DFT results

formula	space group	system	method	remark	volume [Å³ per atom]	lab value
Ba2SnTiO6	Amm2	under uniaxial strain of -1.5% in the [010] direction	DFT-PBEsol	-	13	-
TaW	P2/m	-0.5% uniaxial strain along [100]	DFT-PBEsol	-	16	-
SrHfNi4Si4	C2/m	-1.5% (010) biaxial strain	MACE-MPA-0 (machine-learned potential)	-	15	-
ordered MoS1.5Se0.5	Cm	-	vdW-DF-cx	-	18	-
Sn3S5Se	P3m1	under uniaxial strain of +3% in the [0001] direction	SevenNet-l3i5+D3(BJ) (machine-learned potential)	-	24	-
LaBiAl2O6	R32	-	r²SCAN+D3(BJ)-ATM	-	11	-
Sc3BPb	Pm-3m	-	DFT-PBEsol	-	20	volume = 19.75 Å³/atom (diffraction)
ScGaAl2N4	P-42m	+1.6% (001) biaxial strain	PET-MAD-S 1.6 (machine-learned potential)	-	12	-
KSrHfBiO6	F-43m	+1.5% (001) biaxial strain	vdW-DF-cx	-	15	-
ordered Ga0.25Al0.75N	Pm	-	DFT-PBE	-	11	-
CuCr4VS8	F-43m	+1.5% (001) biaxial strain	DFT-PBE	not the ground state	18	-
MnFe2Pt	Pmm2	-	DFT-PBE	-	13	-